As measured, unstrained CaSO4 (Cmcm) has a highest zone-centre phonon of 1160 cm⁻¹ (Raman). r2SCAN gives CaSO4 (F-43m) (-1% uniaxial strain along [111]) (remark: without LO-TO splitting) a top zone-centre optical mode of 1128 cm⁻¹.
As measured, unstrained V4Zn5 (I4/mmm) has a = 8.91, c = 3.22 Å. PBEsol gives V4Zn5 (I4/mmm) (+1.6% biaxial strain in the (001) plane) a cell length a of 8.871 Å, a c-axis length of 3.100 Å, a volumetric mass density of 7.225 g/cc, an avg. NN distance r$_{NN}$ of 2.532 Å, a shortest V–X distance (X in the first shell) of 2.501 Å and a longest V–neighbour distance in the first coordination sphere of 3.100 Å.
PET-OMAD-S (machine-learned potential) predicts that Sn$_2$Pb$_3$Si$_3$ (R3m) (remark: without LO-TO splitting) has a top zone-centre optical mode of 316 cm⁻¹.
MACE-MPA-0 (machine-learned potential) gives Fe$_2$Pt$_3$Co$_3$ (P4mm) a C$_{44}$ of 121.5 GPa, a ν$_{VRH}$ of 0.313, a polycrystalline P-wave velocity of 5.014 km/s, a transverse elastic wave velocity in the polycrystal of 2.615 km/s and a θ$_D$ from elastic constants of 368.0 K.
GFN1-xTB (tight binding) gives a nanosheet of PtSSe (biaxial in-plane strain ε = -0.8%) an energy relative to the unstrained structure of 1.108 meV/atom and a mean normal membrane stress (tension positive) of -0.581 N/m.
vdW-DF-cx gives LiLaPbP$_2$ (Pmmm) a cell volume per atom of 21.8 Å³ per atom.
As measured, ZnTe (zinc blende, F-43m) has a highest zone-centre phonon of 177 cm⁻¹ (single crystal, 300 K, off-resonance Raman). LDA predicts that rock-salt ZnTe (Fm$\bar{3}$m) (remark: without LO-TO splitting) has a top zone-centre optical mode of 91 cm⁻¹.
PBEsol0 predicts that ordered InSb$_{0.25}$As$_{0.75}$ (P3m1) (+1.6% biaxial (0001) strain at constant perpendicular cell length) has a theoretical E$_g$^dir of 0.671 eV.
PBEsol predicts that Ti2PtAg (P4/mmm) has a theoretical electronic band gap of 0.00 eV.
PBE+U predicts that Ca$_3$ZnF$_8$ (Cmmm) (under biaxial strain of -1.2% in the (100) plane) has an electron effective mass of 0.60 m0.
As measured, LaScO3 (Pnma) has a volume of 13.31 Å³/atom (diffraction). PBE gives LaScO$_3$ (I4/mcm) a cell volume per atom of 13.4 Å³ per atom.
PBEsol predicts that CaHgGeSb$_2$ (P$\bar{6}$m2) (under biaxial strain of -1.6% in the (0001) plane) has a cell volume per atom of 30.3 Å³ per atom.